Computed values

Task: estimate the DFT-PBEsol result for TbCdAs [P-6m2] (remark: doubtful).
Answer: density of states within about 0.2 eV of the Fermi energy 2.894 states/eV per atom

Task: estimate the optB88-vdW result for ordered Hf0.75Ti0.25N [R-3m] (+3% biaxial strain parallel to (0001)).
Answer: density of states within about 0.2 eV of the Fermi energy 0.346 states/eV per atom, elastic strain energy 28.15 meV/atom and avg. in-plane stress (+ = tension) 13.01 GPa

Q: What does DFT-r2SCAN give for ordered NiGe0.5Si0.5 [Pmc21] (+2.4% biaxial strain parallel to (001))?
A: The density of states within about 0.2 eV of the Fermi energy is 0.292 states/eV per atom.

Q: What does DFT-PBEsol give for AuCuSn8 [C222] (+2% uniaxial strain along [100]) (remark: doubtful)?
A: The density of states within about 0.2 eV of the Fermi energy is 0.470 states/eV per atom.

Task: estimate the DFT-PBEsol result for Fe6PtMn [P4/mmm].
Answer: density of states within about 0.2 eV of the Fermi energy 1.083 states/eV per atom, electron spin polarization in an energy window around E_F 9.27 % and maximum atom-resolved spin moment 2.553 Bohr magnetons

Q: What does DFT-PBE give for a 2D form of SnZrTe4 (in-plane ε_xx = ε_yy = +1%)?
A: The density of states within about 0.2 eV of the Fermi energy is 0.356 states/eV per atom, the elastic strain energy is 1.292 meV/atom and the mean normal membrane stress (tension positive) is 0.505 N/m.

Q: What does DFT-PBE give for RuCoB [Fmmm] (lattice parameters set to FeCoB values)?
A: The density of states within about 0.2 eV of the Fermi energy is 1.052 states/eV per atom, the electron spin polarization in an energy window around E_F is -23.06 % and the maximum atom-resolved spin moment is 0.979 Bohr magnetons.

Q: What does DFT-r2SCAN give for IrRh2NiAl4 [Pmm2]?
A: The density of states within about 0.2 eV of the Fermi energy is 0.386 states/eV per atom.

Q: What does DFT (LDA) give for YTiO3 [Pm-3m]?
A: The density of states within about 0.2 eV of the Fermi energy is 0.365 states/eV per atom.

Q: What does DFT-r2SCAN give for anatase IrO2 [I41/amd]?
A: The density of states within about 0.2 eV of the Fermi energy is 0.602 states/eV per atom and the structural energy difference relative to the Pa-3 form is 231.5 meV/atom.

Q: What does DFT-r2SCAN give for TiTaCN [R3m]?
A: The density of states within about 0.2 eV of the Fermi energy is 0.329 states/eV per atom and the Fermi-surface average of v_F is 6.784 10⁵ m/s.

Task: estimate the DFT-PBE result for Ti4CN3 [Pm-3m] (at 5 GPa).
Answer: density of states within about 0.2 eV of the Fermi energy 0.359 states/eV per atom

Q: What does DFT-PBEsol give for MnNiP [P-62m] (+1.6% biaxial strain in the (11-20) plane)?
A: The density of states within about 0.2 eV of the Fermi energy is 0.596 states/eV per atom, the electron spin polarization in an energy window around E_F is -60.12 %, the maximum atom-resolved spin moment is 2.361 Bohr magnetons, the elastic strain energy is 5.245 meV/atom and the avg. in-plane stress (+ = tension) is 4.983 GPa.

Task: estimate the rev-vdW-DF2 result for WCrTe4 [P-6m2] (+1.2% biaxial strain parallel to (0001)).
Answer: density of states within about 0.2 eV of the Fermi energy 0.393 states/eV per atom, electron spin polarization in an energy window around E_F 74.49 %, maximum atom-resolved spin moment 2.358 Bohr magnetons, elastic strain energy 2.375 meV/atom and avg. in-plane stress (+ = tension) 1.186 GPa

Task: estimate the DFT-PBE result for PdPb2 [I4/mcm] (ε_[001] = -1.5%, uniaxial).
Answer: density of states within about 0.2 eV of the Fermi energy 0.514 states/eV per atom, elastic strain energy 1.212 meV/atom and uniaxial tensile stress (negative in compression) -1.149 GPa

Task: estimate the SCAN result for CuPtNiGa [F-43m].
Answer: density of states within about 0.2 eV of the Fermi energy 0.527 states/eV per atom and Fermi-surface average of v_F 5.320 10⁵ m/s

Q: What does LAK give for rock-salt SnSb (remark: doubtful)?
A: The density of states within about 0.2 eV of the Fermi energy is 0.428 states/eV per atom.

Q: What does DFT-r2SCAN give for beta-Zr [Im-3m]?
A: The density of states within about 0.2 eV of the Fermi energy is 1.788 states/eV per atom and the Fermi-surface average of v_F is 4.100 10⁵ m/s.

Experimentally, Co (Fm-3m) has a Young's modulus of 199.7 GPa (β (fcc), 298 K) and a C11 of 225 GPa (298 K). Experimentally, Co (hcp, P63/mmc) has a shear modulus of 75.8 GPa.
Task: estimate the DFT-r2SCAN result for fcc Co.
Answer: density of states within about 0.2 eV of the Fermi energy 0.645 states/eV per atom, Fermi-surface average of v_F 5.416 10⁵ m/s, electron spin polarization in an energy window around E_F -61.01 %, Hill-averaged shear modulus G_H 110.2 GPa, Young's modulus E in the Hill approximation 282.2 GPa and C11 290.5 GPa

Q: What does DFT-PBE give for Sb2GaP2As [Imm2] (lattice parameters set to In2GaP2As values)?
A: The density of states within about 0.2 eV of the Fermi energy is 0.484 states/eV per atom.

Task: estimate the WC result for MoVS3Se [P3m1] (-1.2% biaxial strain in the (0001) plane).
Answer: density of states within about 0.2 eV of the Fermi energy 0.460 states/eV per atom, electron spin polarization in an energy window around E_F -21.71 % and maximum atom-resolved spin moment 0.358 Bohr magnetons

Q: What does DFT-r2SCAN give for Hf2ZrTiSi4 [Pm] ([010]–[001] shear strain: +0.75%)?
A: The density of states within about 0.2 eV of the Fermi energy is 0.235 states/eV per atom.

Q: What does DFT (LDA) give for PdPtGe2 [Pmn21]?
A: The density of states within about 0.2 eV of the Fermi energy is 0.284 states/eV per atom.

Q: What does DFT-PBEsol give for SnSi5 [P3m1] (lattice parameters set to GeSi5 values)?
A: The density of states within about 0.2 eV of the Fermi energy is 0.123 states/eV per atom, the Hill-averaged shear modulus G_H is 41.87 GPa, the Young's modulus E in the Hill approximation is 111.4 GPa, the C11 is 165.0 GPa, the C12 is 90.56 GPa and the C13 is 69.51 GPa.

Task: estimate the PBE+D3(BJ) result for Cu7In3 [C2].
Answer: density of states within about 0.2 eV of the Fermi energy 0.266 states/eV per atom

Q: What does LDA (VWN) give for Pd3Bi2CuSn2 [Pmm2]?
A: The density of states within about 0.2 eV of the Fermi energy is 0.460 states/eV per atom.

Q: What does MS2 give for antifluorite Mg2Pb (at 2 GPa)?
A: The density of states within about 0.2 eV of the Fermi energy is 0.086 states/eV per atom.

Task: estimate the revTPSS result for WCoCuAl [P4mm] (ε_[100] = +2%, uniaxial).
Answer: density of states within about 0.2 eV of the Fermi energy 0.540 states/eV per atom and Fermi-surface average of v_F 3.733 10⁵ m/s

Q: What does DFT-r2SCAN give for TaSiC2 [P63mc]?
A: The density of states within about 0.2 eV of the Fermi energy is 0.336 states/eV per atom.

Q: What does DFT (LDA) give for In4As3N [P-43m] (lattice parameters set to In4P3N values) (remark: doubtful)?
A: The density of states within about 0.2 eV of the Fermi energy is 0.087 states/eV per atom.

Task: estimate the DFT-PBE result for Cu3Sn [Pmmn] (at 6 GPa).
Answer: density of states within about 0.2 eV of the Fermi energy 0.266 states/eV per atom

Q: What does DFT-PBEsol give for NbGeSb [P4/nmm]?
A: The density of states within about 0.2 eV of the Fermi energy is 0.265 states/eV per atom.